Calculated properties

Within SCAN, rock-salt lead selenide (at 2 gigapascals) is found to have an average volume per atom of 28.1 Å³ per atom. As measured, PbSe (Fm-3m) at ambient pressure has a volume of 28.67 Å³/atom (298 K, diffraction).

Within PET-OMAD-S (machine-learned potential), rhombohedral lanthanum aluminate [R-3c, no. 167] is found to have an average volume per atom of 11.0 Å³ per atom. When it is measured, the volume is 10.85 Å³/atom (diffraction).

Within PBEsol, AlGaAs2 [P3m1, no. 156] (uniaxial [0001] strain of +1.2%) is found to have an average volume per atom of 23.2 Å³ per atom.

layered perovskite strontium orthotitanate (uniaxial [001] strain of -1%) was studied in PET-MAD-S 1.6 (machine-learned potential), where its average volume per atom equals 13.6 Å³ per atom. As measured, unstrained Sr2TiO4 (I4/mmm) has a volume of 13.58 Å³/atom (diffraction).

zinc-blende boron phosphide (at 10 gigapascals) was studied in PET-OMAD-S (machine-learned potential), where its average volume per atom equals 10.9 Å³ per atom. Experimentally, BP (F-43m) at ambient pressure has a volume of 11.68 Å³/atom (diffraction).

Mg3Sb2 [P-3m1] (at 2 GPa) was studied in revPBE, where its average volume per atom equals 26.4 Å³ per atom. When Mg3Sb2 (P-3m1) at ambient pressure is measured, the volume is 26.18 Å³/atom (diffraction).

CuZr [P4/nmm, no. 129] was studied in MEAM (force field), where its average volume per atom equals 17.2 Å³ per atom.

Within optB88-vdW, AlGaP2 [P-4m2, no. 115] (+2.4% isotropic strain within the (110) plane) is found to have an average volume per atom of 21.8 Å³ per atom.